Calculated properties

Compound & Space group & Case & Functional & Remark & Calculated band gap E$_{g}$ [eV] & experimental value \\
\hline
CaSc$_{2}$O$_{4}$ & Pnma, No. 62 & - & HSE06 & - & 5.22 & - \\
Zn$_{2}$AlO$_{2}$N & Cmc2$_{1}$, No. 36 & - & HSE06 & - & 3.04 & - \\
KSr$_{4}$(BO$_{3}$)$_{3}$ & Ama2, No. 40 & - & HSE06 & - & 6.00 & optical gap = 3.91 eV (powder, 298 K, diffuse reflectance) \\
ErBi$_{17}$Sc$_{6}$O$_{36}$ & P1, No. 1 & no spin & r²SCANh & 4f levels left out & 3.50 & - \\
sulvanite Cu$_{3}$NbS$_{4}$ & P$\bar{4}$3m, No. 215 & - & HSE06 & - & 2.61 & - \\
AgZnGaSe$_{3}$ & I$\bar{4}$2d, No. 122 & - & HSE06 with spin-orbit coupling & - & 1.50 & - \\
Zr$_{2}$SnO$_{2}$ & I4/mmm, No. 139 & - & HSE06 & - & 0.00 & - \\
GeSiTe$_{3}$ & P2$_{1}$/c, No. 14 & - & an optimally tuned hybrid with spin-orbit coupling & - & 1.91 & - \\
CdSnP$_{2}$ chalcopyrite & - & - & HSE06 with spin-orbit coupling & - & 1.14 & band gap = 1.17 eV \\
Ca8Zn7BeO16 & Cm & - & r²SCANh & - & 3.88 & - \\
CaZn4O5 & Cmc21 & - & HSE06 & - & 3.01 & - \\
Bi$_{3}$Nb$_{12}$SbO$_{36}$ & Cm, No. 8 & - & r²SCANh & - & 3.22 & - \\
SbAsTe$_{3}$ & Cmc2$_{1}$, No. 36 & - & HSE06 & - & 0.37 & - \\
Li$_{3}$NdP$_{2}$ & P$\bar{3}$m1, No. 164 & - & HSE06 & 4f levels left out & 0.63 & - \\
cubic SrZrO3 & Pm-3m & - & r2SCAN & - & 3.90 & - \\
Y$_{2}$O$_{2}$Se & P$\bar{3}$m1, No. 164 & - & HSE06 & - & 3.18 & - \\